First-principles data

Task: estimate the PBE result for TiGeSi (Fdd2) (under 4.5 GPa).
Answer: lattice constant a 4.878 angstrom, cell length b 8.625 angstrom, lattice parameter c 8.355 angstrom, ρ_calc 5.615 g cm⁻³, mean NN distance 2.569 angstrom and shortest Ti nearest-neighbour distance 2.570 angstrom

Task: estimate the PET-MAD-S 1.6+D3(BJ) (machine-learned potential) result for tetragonal lanthanum niobate (remark: without LO-TO splitting).
Answer: ω_max(Γ) 762 cm^-1
In the lab, LaNbO4 (C2/c) shows a highest zone-centre phonon of 803 cm⁻¹ (at room temperature, by Raman spectroscopy, on a polycrystal).

Task: estimate the PBEsol result for tin carbide (P63mc).
Answer: average electron effective mass 0.09 m_0

Q: What does Stillinger-Weber (force field) give for Cd2HgSeTe2 (P3m1)?
A: The minimum optical phonon frequency ω_min at the Γ point (imaginary modes negative) is 40.22 cm^-1.

Q: What does PBE give for Cs2Zn3N2Se (P6/mmm) (under 1.5 GPa)?
A: The mean atomic volume is 28.7 Å3/atom.

Task: estimate the r2SCAN result for CrIr3 (Pm-3m).
Answer: minimum optical phonon frequency ω_min at the Γ point (imaginary modes negative) 126.3 cm^-1

Task: estimate the MACE-MPA-0 (machine-learned potential) result for Bi4P3Cl3 (Cm).
Answer: minimum optical phonon frequency ω_min at the Γ point (imaginary modes negative) 15.47 cm^-1

Task: estimate the PBE result for SiSn (R-3m) ((11-20) plane strained biaxially by +1%).
Answer: minimum optical phonon frequency ω_min at the Γ point (imaginary modes negative) 54.31 cm^-1